Calculated properties

Q: What does rev-vdW-DF2 give for MgGa2Sb2Te (space group No. 194)?
A: The atomic volume is 30.9 Å3/atom.

Task: estimate the r²SCAN result for CsVNF3 (space group No. 160).
Answer: theoretical density 1.34 g/cc, E_hull (compound itself excluded from the hull) 360 meV atom⁻¹ and cohesive energy 4.46 eV atom⁻¹

Task: estimate the PBE result for Rb2Th2O5 (space group No. 12) (remark: without LO-TO splitting).
Answer: highest phonon wavenumber at q = 0 (without LO–TO splitting) 591 cm^-1

Task: estimate the optB86b-vdW result for CaPbBr4 (space group No. 43).
Answer: calculated minimum direct band gap 3.53 eV

Task: estimate the a fit to the RPA's screening (on r2SCAN's bands) result for beta-gallium selenide.
Answer: inverse screening length μ 1.19 Å⁻¹

Q: What does PBEsol give for Zr6OsSb2 (space group P-62m)?
A: The atomic volume is 21.2 Å3/atom.

Q: What does HSE06 give for tetragonal lead tin fluoride?
A: The E_f is -2.32 eV atom⁻¹.

Q: What does r2SCAN+rVV10 give for NaPb2IO6 (space group No. 14)?
A: The highest value of the Brillouin figure n⁷p²/(ρv) is 252.5 10⁻⁹ m² s/kg, the pressure coefficient of the mean refractive index is 7.26 10⁻³ per GPa, the maximum stress-optic coefficient is 23.23 per TPa and the maximum M2 (longitudinal acoustic mode) is 21.7 10⁻¹⁵ s³/kg.

Task: estimate the r²SCAN result for CaRhN (space group No. 131).
Answer: atomic volume 16.1 Å3/atom

Task: estimate the r²SCAN result for BaRuRhB2 (space group I-4m2).
Answer: theoretical density 6.76 g/cc, E_hull (compound itself excluded from the hull) -8 meV atom⁻¹, cohesive energy 5.71 eV atom⁻¹ and DOS at the Fermi level 0.57 per eV per atom

Task: estimate the r2SCAN+rVV10 result for LiSrBi2Br (space group No. 129).
Answer: theoretical density 5.32 g/cc, cohesive energy 2.73 eV atom⁻¹ and DOS at the Fermi level 0.479 per eV per atom

Task: estimate the r2SCAN+rVV10 result for Sr2ZnH6 (space group No. 225).
Answer: theoretical density 3.93 g/cc, E_hull (compound itself excluded from the hull) 63 meV atom⁻¹ and cohesive energy 2.63 eV atom⁻¹

Task: estimate the r²SCAN result for LiMgPd2 (space group No. 123).
Answer: E_f -0.59 eV atom⁻¹

Q: What does HSE06 give for TmSF (space group No. 194) (remark: 4f levels left out)?
A: The calculated VBM–CBM gap is 3.53 eV.

Q: What does r2SCAN+U give for PbNiO3 (lead nickelate) (space group No. 148)?
A: The theoretical density is 8.68 g/cc and the E_hull (compound itself excluded from the hull) is 44 meV atom⁻¹.

Task: estimate the HSE06 result for CuZnCl3 (space group No. 167).
Answer: calculated VBM–CBM gap 2.72 eV

Q: What does r2SCAN+D4 give for SbOF (antimony(III) oxyfluoride) (space group No. 146)?
A: The atomic volume is 19.4 Å3/atom.
Experiment gives SbOF (Pnma) a volume of 16.62 Å³/atom (diffraction).

Q: What does HSE06 give for Tl2InBr2Cl (space group No. 164)?
A: The calculated VBM–CBM gap is 2.03 eV.

Task: estimate the strained cells' stresses (r2SCAN) result for Cu3VSe4 (space group P-43m).
Answer: input longitudinal modulus for the AMSET calculation 71 GPa

Task: estimate the a learned potential, which relaxed it where DFT didn't result for LuRu2Be3 (space group No. 191).
Answer: volume V from ML-potential-only geometry optimization 13.18 Å3/atom, formation energy ΔEf predicted by a machine-learned interatomic potential (MLIP) for its own relaxed structure -0.260 eV atom⁻¹ and energy above the hull after geometry optimization with a machine-learning force field alone 148 meV atom⁻¹

Task: estimate the r²SCAN result for MgCuAl (space group No. 63).
Answer: planar-surface αs 28 %, plasmonic figure of merit −ε′/ε″ at 250 nm 1.24, reflectance R at λ = 250 nm 64 % and visible light transmittance of a film 10 nm thick 12 %

Task: estimate the HSE06, on the structure from r2SCAN+rVV10 result for Mg(ClO2)2 (space group P-1).
Answer: HSE06 electronic dielectric constant 2.78

Q: What does HSE06 give for Cs2ZnF4 (space group No. 139)?
A: The calculated minimum direct band gap is 7.99 eV.

Q: What does r²SCAN give for Na2SrPt3H9 (space group P-3m1)?
A: The E_f is -0.47 eV atom⁻¹.

Q: What does r²SCAN give for Li2SrF4 (space group No. 97)?
A: The E_f is -3.50 eV atom⁻¹.

Task: estimate the r²SCAN result for Sr2GaN2I (space group No. 166).
Answer: r2SCAN high-frequency relative permittivity 4.17

Q: What does r2SCAN+rVV10 give for Ca2BeI6 (space group No. 8)?
A: The E_f is -1.36 eV atom⁻¹.

Task: estimate the isotropic Eliashberg theory in PBEsol result for LaZn2Al2 (space group No. 139).
Answer: superconducting transition temperature from isotropic Eliashberg theory 0.0 K

Task: estimate the r2SCAN, averaged at 300 K result for copper(I) bromide-IV.
Answer: average effective mass of holes 1.58 m_0
As measured, CuBr (F-43m) has a hole mass of 1.4 m_e.

Task: estimate the r²SCAN result for RaHBr (space group No. 129).
Answer: calculated VBM–CBM gap 3.85 eV

Task: estimate the a learned potential, quasi-harmonic to first order, on a structure that the potential relaxed and DFT didn't result for Zr5Sb3P (space group No. 193).
Answer: MLIP-predicted CLTE at T = 300 K, averaged over the three axes 9.5 10⁻⁶/K, linear thermal expansivity α averaged over 300–1000 K with a machine-learned force field 9.8 10⁻⁶/K, average Grüneisen parameter at 300 K from a machine-learning potential 1.85, constant-volume temperature derivative of pressure at 300 K from a machine-learned force field 3.49 MPa/K, linear thermal expansion coefficient along the a axis at 300 K from a machine-learning potential 6.8 10⁻⁶/K and linear thermal expansivity parallel to b at T = 300 K (machine-learned force field) 6.8 10⁻⁶/K

Q: What does r2SCAN+rVV10 give for karelianite (vanadium sesquioxide)?
A: The E_f is -2.70 eV atom⁻¹.
In the lab, it shows a formation enthalpy of -290 kcal/mol (298 K).